Calculated properties

| Crystal | Symmetry | Case | Functional | Remark | Result | experiment |
|---|---|---|---|---|---|---|
| beta-HgS | F-43m | - | r2SCAN+D3(BJ) | - | lattice constant a 5.908 Å; density 7.495 g/cm³; mean distance to the nearest neighbour 2.558 Å; shortest distance from Hg to another atom 2.558 Å | a = 5.852 Å (sphalerite, 298 K), density 7730 kg/m³ (β, 298 K) |
| theta-aluminium oxide | - | at 4.5 gigapascals | DFT-r2SCAN | - | volume 9.2 Å³ per atom | Al2O3 (C2/m) at ambient pressure: volume 9.37 Å³/atom (diffraction) |
| tetragonal Mg3GeS4 | I-42m, no. 121 | at the lattice parameters of Mg3GeSe4 | DD-r2SCANH | - | calculated smallest direct gap 3.582 eV | - |
| tetragonal PoAl2S4 | I4/m, no. 87 | - | PET-MAD-S 1.6 (machine-learned potential) | - | elastic constant C44 18.64 GPa; Poisson's ratio (Hill average) 0.145; longitudinal speed of sound in a polycrystal 3.688 km/s; transverse speed of sound in a polycrystal 2.378 km/s; elastic Debye temperature 267.2 K | - |
| trigonal Zn4SeTe3 | P3m1, no. 156 | - | PET-OMat-S (machine-learned potential) | - | elastic constant C44 17.89 GPa; Poisson's ratio (Hill average) 0.296; longitudinal speed of sound in a polycrystal 3.699 km/s; transverse speed of sound in a polycrystal 1.991 km/s; elastic Debye temperature 217.7 K | - |
| rhombohedral MgHgS2 | R-3m, no. 166 | - | PBEsol+D3(BJ) | - | elastic constant C44 -4.10 GPa | - |
| tetragonal Li4IrCu | I422, no. 97 | - | HSE12s | - | calculated band gap 0.00 eV | - |
| Sr2GaAl7 | P-4m2 | - | DFT (LDA) | - | volume 21.1 Å³ per atom | - |
| orthorhombic W4Si3Ge5 | Imm2, no. 44 | at 5 gigapascals | HISS+SOC | - | calculated band gap 0.00 eV | - |
| orthorhombic Sc3Al2N5 | Immm, no. 71 | - | DFT (LDA) | - | hole mass (harmonic mean over directions) 0.418 m_e | - |
| rhombohedral Pb4SSe2Te | R3m, no. 160 | - | DFT-PBEsol | without LO-TO splitting | highest zone-center phonon 222 cm⁻¹ | - |
| orthorhombic Ga4AlSb5 | Imm2, no. 44 | shear strain of +6.75% between the [001] and [010] directions | DFT-HSE06 | - | calculated band gap 0.45 eV | Al0.2Ga0.8Sb (alloy, F-43m): band gap 0.94 eV (300 K, cast ingot, p-type 8.6e17 to 2.8e18 cm-3, optical) |
| GaBrI2 | C2/m | at 1.5 GPa | HSE06+D3 | - | calculated band gap 3.39 eV | - |
| monoclinic InGaP2O8 | C2, no. 5 | - | HSE06+BSE | - | binding energy of the lowest direct exciton 1.521 eV; energy of the lowest bright exciton 4.563 eV; refractive index at 589 nm with excitons 1.622 | - |
| tetragonal Hf2TaNbGe2 | P-4m2, no. 115 | - | revTPSS | - | volume 18.0 Å³ per atom | - |
| tetragonal MgCdSn2P4 | I-4, no. 82 | - | DFT-PBEsol | - | elastic constant C13 51.07 GPa; elastic constant C33 84.44 GPa; elastic constant C44 38.10 GPa; Poisson's ratio (Hill average) 0.307; longitudinal speed of sound in a polycrystal 4.900 km/s; transverse speed of sound in a polycrystal 2.585 km/s | - |
| rhombohedral AlB | R-3m, no. 166 | at the lattice parameters of MgB | BEEF-vdW | - | density of states within about 0.2 eV of the Fermi level 0.224 states/eV per atom; mean Fermi velocity 12.34 10⁵ m/s | - |
| wurtzite aluminum nitride | - | - | r2SCAN+D3(BJ) | - | volume 10.3 Å³ per atom | volume 10.43 Å³/atom (diffraction) |
| Zr2AlO | P63/mmc | - | DFT-PBEsol | without LO-TO splitting | highest zone-center phonon 471 cm⁻¹ | - |
| monoclinic La2PtSi3 | C2, no. 5 | - | DFT-r2SCAN | - | volume 21.8 Å³ per atom | - |
| orthorhombic NiAu5 | Cmmm, no. 65 | - | r2SCAN+rVV10 | - | density of states within about 0.2 eV of the Fermi level 0.418 states/eV per atom | - |
| Sr3Co2O6 | I4/mmm | - | DFT-r2SCAN | - | formation energy -2.23 eV per atom | - |
| B2 CoGa | Pm-3m | - | PBEsol+DMFT | - | largest lasting moment of a d shell in the paramagnet 0.209 μB; largest instantaneous moment of a d shell 1.371 μB; mass enhancement of the quasiparticles 1.484 | - |
| rhombohedral CdGa4Bi4Te | R3m, no. 160 | (11-20) plane strained biaxially by +3% | DFT-PBEsol | - | lowest optical phonon at the zone centre (negative if imaginary) 21.37 cm⁻¹ | - |